DFT results

With r2SCAN+SOC, we obtain for TaZnB4 (space group Pmmm) a density of states at the Fermi energy of 0.172 states/eV per atom. Calculations on GaAlPSb (space group P3m1) with GGA-PBE (remark: without LO-TO splitting) yield a highest-frequency Γ mode without LO–TO splitting of 363 1/cm. With r²SCAN, we obtain for Pb2Ti2P3Cl3 (space group #187) (at p = 0.5 GPa) a DOS near EF (about ±0.2 eV) of 0.314 states/eV per atom. Calculations on ScAlAs2 (space group #123) with r2SCAN+rVV10 (remark: doubtful) yield a DOS near EF (about ±0.2 eV) of 0.172 states/eV per atom. With PBE+U, we obtain for MgCdV3O8 (space group P63mc) a ΔEf of -2.38 eV per atom. Calculations on CdZnSn2O6 (space group #146) (R3 ordering, 23% unlike pairs) with GGA-PBEsol yield a calculated bandgap of 0.00 eV. With PET-MAD-S 1.6 (machine-learned potential), we obtain for KLaZr2O6 (space group #121) (biaxial ε∥ = +0.8%, (001) plane) an E_strain of 1.540 meV per atom and a half-trace of the in-plane stress tensor (compression negative) of 2.206 GPa. Calculations on ReSSe (space group #187) with PBE+D3(BJ) yield a density of 9.169 g/cm³, a mean nearest-neighbour (NN) spacing of 2.466 angstrom, a cell length a of 3.176 angstrom, a lattice parameter c of 12.33 angstrom and a Re-site bond length averaged over the 6 nearest neighbours of 2.466 angstrom. Calculations on tetragonal WO3 (space group P4/ncc) with PET-OMat-S (machine-learned potential) (remark: doubtful) yield a mean atomic volume of 14.3 A^3/atom. In experiments on it, the volume is 13.74 Å³/atom (diffraction). With MACE-MPA-0 (machine-learned potential), we obtain for ZnIrAs2 (space group #160) (remark: without LO-TO splitting) a highest-frequency Γ mode without LO–TO splitting of 232 1/cm. With LDA, we obtain for WSbF (space group #187) (at p = 1 GPa) a mean atomic volume of 16.7 A^3/atom. With GGA-PBE, we obtain for WN (space group P63/mmc) (-4.5% biaxial strain in the (0001) plane) a calculated bandgap of 0.00 eV. Calculations on double perovskite Ba2LuSbO6 with MACE-MPA-0 (machine-learned potential) yield a mean atomic volume of 14.9 A^3/atom. With PET-OMAD-S (machine-learned potential), we obtain for K3Cl2Br (space group #139) a ΔEf of -1.93 eV per atom. With GGA-PBEsol, we obtain for EuGeN2 (space group #156) (ε = +2.4% along [1-100], all other strain components zero) (remark: doubtful) a DOS near EF (about ±0.2 eV) of 0.892 states/eV per atom and a spin polarization near EF of 87.68 %. Calculations on Ba2AlTaO6 (space group P4/mmm) with GGA-PBEsol (remark: doubtful) yield an average electron effective mass of 0.42 m_0.